Compound, Symmetry, Case, Theory, Remark, CBM depth below vacuum [eV], expt.
ordered W0.5Mo0.5Te2, Cm, "two-dimensional (2D) nanosheet, 2 layers thick", DFT (LDA), doubtful, 4.07, -
Mg2OsH6, Fm-3m, "(111) surface, 15.3 Å film", HSE06@PBE, -, 1.42, -
LaLuO3(010) surface, P21/m, 7.5 Å slab, DFT-PBE, -, 1.42, -
SiC(10-10) surface, P63/mmc, 4.9 Å slab, DFT (LDA), -, 5.91, SiC (phase not stated): electron affinity = 4 eV
AlBiO3, R-3, "(11-20) surface, 7.6 Å film", HSE03, -, 3.08, -
In6Se3Te2S, Cm, "two-dimensional (2D) nanosheet, 1L nanosheet", revPBE+D3(BJ), doubtful, 4.06, -
SrI2(100) surface, Pnma, 12.6 Å slab, PBE+D4, -, 2.37, -
ZrGeO4(100) surface, I-4m2, 5.8 Å slab, DFT-PBE, -, 3.81, -
fluorite CdF2(111) surface, -, 9.5 Å slab, DFT-PBEsol, -, 5.31, "CdF2 (fluorite, Fm-3m): electron affinity = 4 eV (single crystal, photoemission yield)"
M-YTaO4(010) surface, C2/c, 11.1 Å slab, DFT-PBE, -, 3.35, -
TiGeO4(001) surface, P21/c, 7.4 Å slab, optB88-vdW, -, 4.93, -
Sc2BiO4Br, -, "(101) surface slab, ca. 7 Å thick, in the ordered crystal's own setting", DFT-PBEsol, -, 2.61, -
Al2PAs, P3m1, "(11-20) surface, 9.9 Å film", DFT (LDA), -, 4.04, -
Mg2Ge3O8, -, "(100) film, about 10 Å thick (on the ordered crystal's own axes), with Zn for the outermost Mg", PBE+D3(BJ), -, 3.64, -
hexagonal Na3Bi(0001) surface, P63/mmc, 19.3 Å slab, DFT-PBE, -, 2.78, -
ordered Sc0.75In0.25N(100) surface, I4/mmm, 6.8 Å slab, DFT (r2SCAN), -, 2.43, -
PtPdSe4, P21/c, "(001) surface, 5.9 Å film", HSE06@PBE, -, 4.13, -
gamma-InSe, R3m, "sheet, 2 layers", DFT (LDA), -, 4.99, "InSe (layered, R3m): electron affinity = 4.45 eV (few layers)"
ordered Hf0.5Zr0.5Se2, P2/c, "two-dimensional (2D) nanosheet, 2 layers thick", r²SCAN+D3(BJ), -, 5.10, -
ordered Sn0.5Ge0.5SSe, Cm, "two-dimensional (2D) nanosheet, 2 layers thick", HSE06@PBE, "doubtful: the step to a band edge, which was taken from another method's bands, may not hold here", 5.39, -
NaSbO2, C2/c, "(001) surface, 8.7 Å film", HSE06@PBE, -, 2.47, -
ZnSe, -, "(110) surface slab, roughly 8 Å in thickness, outermost Se sites occupied by Te", DFT-PBEsol, -, 3.39, -
CdSnS2, R3m, "two-dimensional (2D) nanosheet, 2 layers thick", r²SCAN+D3(BJ), doubtful, 4.45, -
ScGaN2, P3m1, "(11-20) surface, 6.8 Å film", DFT (LDA), -, 2.84, -